Calculated properties

Crystal; Space group; Method; Volume [Å³/atom]; observed
orthorhombic CrVO4; Cmcm; PBE; 12; volume = 11.38 Å³/atom (diffraction)